- HfZr2TiO8 [Pm, monoclinic], neutral V(Zr) (site 1 of 2), supercell of 24 atoms: r²SCAN net spin moment of the cell 4 μB, largest spin moment on one atom 0.930 μB
- Mo4S5Se3 [P3m1], neutral S-on-Mo antisite (site 4 of 4), 36-atom cell: LDA (remark: doubtful) net spin moment of the cell 0.091 μB
- (100)-oriented beta-Ga2O3 surface [C2/m, monoclinic], 18.2 Å thin film: PBE0@PBE electron affinity 4.4 eV [experiment: electron affinity 4 eV (single crystal, (100) face, photoemission spectroscopy)]
- BeNi3Al2, (010)-oriented slab, ~12 Å thick ({110} of the parent cubic lattice), outermost Al replaced by Ga: PBE mean distance to the nearest neighbour 2.358 Å, height between the outermost atoms 10.30 Å, distance from a replaced site to the nearest atom of the rest of the film 2.471 Å
- (110)-oriented zinc blende GaP surface [F-43m, cubic], 5.8 Å thin film: PBEsol ionization potential 5.4 eV [experiment: ionisation energy 6.01 eV ((110) face)]
- KMo2AgC2 [P-6m2, hexagonal]: PBE lattice constant a 3.157 Å, lattice constant c 10.98 Å
- FeB-type TiSi: r²SCAN volume 15 Å³/atom
- Nb4C3Si MAX phase, Sb(Si), x_Sb = 16.7%: LDA density of states within about 0.4 eV of the Fermi level 0.424 states/eV per atom
- PbCdI4 [P2/m, monoclinic], nanosheet, thickness 1 layer: HSE06 electron affinity 3.5 eV
- TaNO [C2/m], (001) surface, 19.2 Å film: rev-vdW-DF2 ionization potential 6.3 eV
- ordered TiSi0.75Ge0.25 [Fmmm, orthorhombic], neutral Ge(Ti) (site 2 of 2), supercell of 32 atoms: PBE density of states within about 0.4 eV of the Fermi level 0.634 states/eV per atom
- HfO2 [C2/m, monoclinic]: PBE calculated band gap 4.9 eV [experiment: HfO2 (monoclinic, P21/c): band gap 6.0 eV (approximate)]
- AlGa3N2P2 [Pm, monoclinic]: LDA (remark: doubtful: it includes the strain energy of another functional's geometry) formation energy -0.5 eV/atom
- YScN2 [P3m1, trigonal], Zr(Y) (site 2 of 3), x_Zr = 16.7%: LDA lattice constant a 3.256 Å, lattice constant c 15.97 Å, mean distance from the doped site to its 6 nearest neighbours 2.257 Å, change in volume per atom -1.746 %
- ScBiSSeTe, sheet: PBEsol calculated band gap 0.6 eV
- MoCrO5S [Pm, monoclinic], nanosheet, N = 2 layers: r2SCAN+rVV10 (remark: doubtful) ionization potential 8.1 eV
- Ba3P [P-31m, trigonal], La(Ba), site fraction 1/18: optB88-vdW (remark: doubtful: it includes the strain energy of another functional's geometry) substitution energy 0.4 eV
- MnTiO3-II: PBE (remark: not the ground state) largest spin moment on one atom 3.987 μB [experiment: ordered moment 3.9 μB (for Mn, at 2 K, by neutron diffraction)]
- LiCrPBr [P3m1], (11-20) surface, 3.5 Å film: PBE magnetic moment 0.8 μB/atom
- CoGe2 [P-3m1], (10-10) surface, 5.3 Å film: PBE mean distance to the nearest neighbour 2.397 Å, distance between the film's outermost nuclei 3.669 Å, shortest distance between two atoms 2.385 Å
- (10-10)-oriented AlCu surface [R-3m, rhombohedral], 7.1 Å thin film: PBEsol mean distance to the nearest neighbour 2.471 Å, distance between the film's outermost nuclei 6.190 Å, shortest distance between two atoms 2.437 Å
- HfPtS2Se2 [Pm, monoclinic]: LDA (remark: doubtful: it includes the strain energy of another functional's geometry) formation energy -0.9 eV/atom
- La3CuGeSe7 [P63, hexagonal]: HSE06 calculated widest gap near the Fermi level 2.118 eV, calculated gap between filled and empty levels 2.118 eV [experiment: band gap 2.0 eV (hexagonal, approximate value)]
- ZrSn3S8 [R-3m, rhombohedral], Sb(S) (next to 2 Sn and 1 Zr), x_Sb = 3.12%: PBE calculated gap between filled and empty levels 0.000 eV